DFT results

Formula & Space group & Method & Result & experimental value \\
\hline
Ca3SiO & Imma & r2SCAN shifted to the HSE06 gap & refractive index along the a axis at 589 nm 3.27; index of refraction along b at a wavelength of 589 nm 3.29; n$_{c}$(589 nm) 3.30 & - \\
BaZnCrF7 & P21/c & r2SCAN+U shifted to the HSE06 gap & real part of the refractive index at 589 nm with the electric field 32° off the a axis 1.56; index of refraction along b at a wavelength of 589 nm 1.57; refractive index at 35° from [001] at a wavelength of 589 nm 1.57 & - \\
Ga$_{2}$SrSiO$_{6}$ & C2/c, No. 15 & r2SCAN shifted to the HSE06 gap & refractive index at 589 nm normal to the bc plane 1.67; index of refraction along b at a wavelength of 589 nm 1.68; n$_{c}$(589 nm) 1.75 & - \\
MgNaP & P4/nmm, No. 129 & r2SCAN shifted to the HSE06 gap & refractive index perpendicular to the c axis at 589 nm 2.83; n$_{c}$(589 nm) 2.73 & - \\
PuFr$_{2}$F$_{6}$ & P$\bar{3}$m1, No. 164 & r2SCAN shifted to the HSE06 gap & refractive index perpendicular to the c axis at 589 nm 1.57; n$_{c}$(589 nm) 1.54 & - \\
Rb$_{2}$BiWO$_{8}$P & Ibca, No. 73 & r2SCAN shifted to the HSE06 gap + SOC & refractive index along the a axis at 589 nm 1.84; index of refraction along b at a wavelength of 589 nm 1.86; n$_{c}$(589 nm) 1.82 & - \\
CuPO$_{3}$ & Pbcm, No. 57 & r2SCAN+rVV10 shifted to the HSE06 gap & refractive index along the a axis at 589 nm 1.74; index of refraction along b at a wavelength of 589 nm 1.78; n$_{c}$(589 nm) 1.87 & - \\
CdP2 & I4122 & r2SCAN shifted to the HSE06 gap & refractive index perpendicular to the c axis at 589 nm 3.51; n$_{c}$(589 nm) 3.79 & CdP2 (P43212): refractive index 3.422 (single crystal, at 632.8 nm, in the basal plane, 293 K), refractive index 3.281 (single crystal, at 632.8 nm, along c, 293 K) \\